First-principles data

PET-OMat-S (machine-learned potential) gives NiFe4 in C2/m (-1.5% biaxial strain in the (100) plane) a volume of 11.4 Å³/atom. GGA-PBEsol gives Ni2YSi2 in I4/mmm (+2.25% biaxial strain in the (001) plane) a volume of 14.9 Å³/atom. Experiment gives unstrained Ni2YSi2 (I4/mmm) a volume of 14.97 Å³/atom (diffraction). GFN1-xTB (tight binding) gives B2NP in R3m (-1% biaxial strain in the (0001) plane) a volume of 8.8 Å³/atom. SevenNet-0+D3(BJ) (machine-learned potential) predicts that ordered AlAs0.75Sb0.25 in Cm (+4.5% biaxial strain in the (010) plane) has a volume of 25.4 Å³/atom. PET-OMAD-S+D3(BJ) (machine-learned potential) gives B2 AuCs (at 4 GPa) a volume of 28.3 Å³/atom. Experimentally, AuCs (Pm-3m) at ambient pressure has a volume of 38.60 Å³/atom (293 K, diffraction). DFT-LDA gives Ti2HfSr3O9 in Cmmm (at 2 GPa) a volume of 12.0 Å³/atom. MACE-MPA-0 (machine-learned potential) predicts that VTiNb2Se8 in C2/m (-0.75% biaxial strain in the (001) plane) has a volume of 21.2 Å³/atom. PET-OMat-S (machine-learned potential) predicts that VTiSi4 in F222 (-2.4% biaxial strain in the (100) plane) has a volume of 13.0 Å³/atom. r²SCAN predicts that TlAuNBi in R3m (at 3 GPa) has a volume of 22.6 Å³/atom. r²SCAN gives alpha-B6O a volume of 7.3 Å³/atom. Experimentally, B6O (R-3m) has a volume of 7.34 Å³/atom (diffraction). GGA-PBEsol predicts that AlCuAg2 in P-6m2 (at 4 GPa) has a volume of 14.6 Å³/atom. PET-OMat-S (machine-learned potential) predicts that rocksalt TaC has a volume of 11.2 Å³/atom. In the lab, it shows a volume of 11.04 Å³/atom (diffraction). r²SCAN gives PtPd2IrSi4 in Pm a volume of 14.7 Å³/atom. GGA-PBE predicts that ZnGaInO4 in R3m (+1% uniaxial strain along [11-20]) has a volume of 12.2 Å³/atom. PET-OMAD-S (machine-learned potential) gives ordered Ge0.125Si0.875 in P-43m a volume of 20.3 Å³/atom. r²SCAN predicts that TlO4I in F-43m has a volume of 23.0 Å³/atom. CHGNet 0.3.0 (machine-learned potential) predicts that ordered AlAs0.5Sb0.5 in R3m (+1% biaxial strain in the (11-20) plane) has a volume of 26.4 Å³/atom. r²SCAN predicts that ordered Sc0.5Ga0.5N in P4/mmm (at 6 GPa) has a volume of 10.3 Å³/atom. vdW-DF gives C49 TiSi2 in Cmcm a volume of 15.1 Å³/atom. When TiSi2 (Fddd) is measured, the volume is 14.14 Å³/atom (diffraction). MACE-MPA-0 (machine-learned potential) predicts that In2CuTe4 in I-4 (+2% biaxial strain in the (100) plane) has a volume of 34.2 Å³/atom. rev-vdW-DF2 gives Al3B3N5As in Amm2 a volume of 12.8 Å³/atom. r²SCAN predicts that ZnCdSi2O6 in R3 (+1.5% biaxial strain in the (0001) plane) has a volume of 10.0 Å³/atom. r²SCAN gives Mg3Si2GeAs6 in P31m a volume of 24.4 Å³/atom. GGA-PBEsol predicts that ordered Cs0.8K0.2F in C2/m has a volume of 23.9 Å³/atom. GGA-PBEsol gives ordered Zr0.75Ti0.25O2 in I-42m a volume of 10.9 Å³/atom. rev-vdW-DF2 predicts that PbIr3 in Pm-3m has a volume of 16.6 Å³/atom. SevenNet-l3i5 (machine-learned potential) predicts that marcasite-type FeSe2 in Pnnm (+2% biaxial strain in the (010) plane) has a volume of 17.1 Å³/atom. As measured, unstrained FeSe2 (Pnnm) has a volume of 16.48 Å³/atom (50 K, diffraction). r²SCAN+rVV10 predicts that ordered CdS0.25Se0.75 in Pmmm has a volume of 22.0 Å³/atom. GGA-PBEsol predicts that ordered CdSe0.5Te0.5 in R-3m (+1.2% uniaxial strain along [0001]) has a volume of 24.8 Å³/atom. MACE-MPA-0 (machine-learned potential) gives Cu3Ir3V2 in P-4m2 (at 15 GPa) a volume of 12.5 Å³/atom. GGA-PBE predicts that Sn3SSe2 in P-3m1 (at 4.5 GPa) has a volume of 24.8 Å³/atom. DFT-LDA gives Bi2In2LuAs in P-6m2 a volume of 34.7 Å³/atom.